Calculated properties

## Cs3AcNp2O9 (No. 164)
r2SCAN meta-GGA results
electron effective mass: 7.10 m₀

## USb2 (No. 129)
r2SCAN+rVV10 results
highest spin moment in any atom-centred sphere: 2.26 Bohr magnetons
expt.: ordered moment 1.9 μB (single crystal, for U, elastic neutron scattering)

## RaMnO2 (No. 152)
HSE06 hybrid DFT results
calculated Eg: 2.27 eV

## Mn2FeAlO6 (No. 1)
r2SCAN+U results
average volume per atom: 9.8 Å³/atom

## AcAgOSe (No. 129)
r2SCAN meta-GGA results
shortest Ac–O bond length: 2.48 Å
shortest Ag–Se bond length: 2.77 Å

## Ca2BiIrO6 (P21/c)
r2SCAN meta-GGA results
Ca-site Vzz: -2.94 ×10²¹ V/m²
asymmetry parameter of the electric field gradient at Ca: 0.65
magnitude of the Ca quadrupole coupling constant: 2.90 MHz
highest NQR transition frequency for Ca: 0.593 MHz
Bi-site Vzz: 8.50 ×10²¹ V/m²
asymmetry parameter of the electric field gradient at Bi: 0.64

## Ti4InPN2 (No. 187)
r2SCAN meta-GGA results
interband part of Im ε(ω) at a photon energy of 0.5 eV: 60
interband part of Im ε(ω) at a photon energy of 0.75 eV: 50
interband part of Im ε(ω) at a photon energy of 1 eV: 34
interband part of Im ε(ω) at a photon energy of 1.25 eV: 27
interband part of Im ε(ω) at a photon energy of 1.5 eV: 25
interband part of Im ε(ω) at a photon energy of 2 eV: 22

## Na2CaHf3O8 (No. 160)
r2SCAN meta-GGA results
conduction-band density-of-states effective mass: 2.0 m₀
Nc at 300 K: 7e+19 per cm³
energy of the next conduction band above the lowest one: 0.00 eV
effective mass of a hole (m*h): 7.4 m₀
DOS effective mass m*_DOS (holes): 18 m₀
hole effective density of states (Nv) at 300 K: 1.9e+21 per cm³